Simulation summary

| crystal | symmetry | system | theory | remark | result | observed |
|---|---|---|---|---|---|---|
| T′-La2CuO4 | I4/mmm | +1% biaxial strain in the (110) plane | r2SCAN | - | volume per atom 15 A^3/atom | unstrained La2CuO4 (Cmce): volume = 13.58 Å³/atom (diffraction) |
| In2Al3As3Sb2 | R3m | - | HSE06 | - | computed band gap Eg 0.3 eV | - |
| PrNiO3 | R-3c | - | MS1 | - | magnetization M 0.6 μB/atom | - |
| fluorite-type CoSi2 | Fm-3m | +1% biaxial strain in the (001) plane | OFR2 | - | DOS near EF (about ±0.2 eV) 0.345 states/eV per atom; mean Fermi speed 7.396 10⁵ m/s; E_strain 1.591 meV per atom; direction-averaged in-plane stress σip (positive for tension) 2.271 GPa | - |
| MgZnO2 | P3m1 | - | AM05 | - | structural energy difference relative to the P-6m2 form -10.20 meV per atom | - |
| SnGe5SiC | Pm | - | GFN1-xTB (tight binding) | - | volume per atom 21 A^3/atom | - |
| NaLi4NBr2 | R-3m | - | HSE06 | - | volume per atom 17 A^3/atom | - |
| ZrGeO4 | Cmmm | -0.75% biaxial strain in the (001) plane | PBEsol | - | E_strain 1.646 meV per atom; direction-averaged in-plane stress σip (positive for tension) -2.836 GPa | - |
| Ca2ZnCd3Ga2Al2 | C2 | +2.25% shear strain between [001] and [010] | LDA | - | DOS near EF (about ±0.2 eV) 0.341 states/eV per atom | - |
| TiMnTe4 | P-3m1 | at 1 GPa | PBEsol+SOC | - | magnetization M 0.5 μB/atom | - |
| MgCdZn3Te5 | R3m | - | HSE06 | without LO-TO splitting | top zone-centre optical mode 280 cm-1 | - |
| Pd2MgCu3 | P4/mmm | - | r2SCAN | - | formation energy from the elements -0.1 eV atom⁻¹ | - |
| In2GaAl2N5 | R3m | - | PBEsol | doubtful | static dielectric constant ε0 11 | - |
| La4Mg3Ga | R-3m | - | PET-OMAD-S (machine-learned potential) | - | volume per atom 29 A^3/atom | - |
| RbMgBi | P4/nmm | -0.75% biaxial strain in the (110) plane | PBEsol | without LO-TO splitting | top zone-centre optical mode 244 cm-1 | - |
| TaNbCo3Cu | R3m | +3% biaxial strain in the (0001) plane | HSE06 | without LO-TO splitting | top zone-centre optical mode 400 cm-1 | - |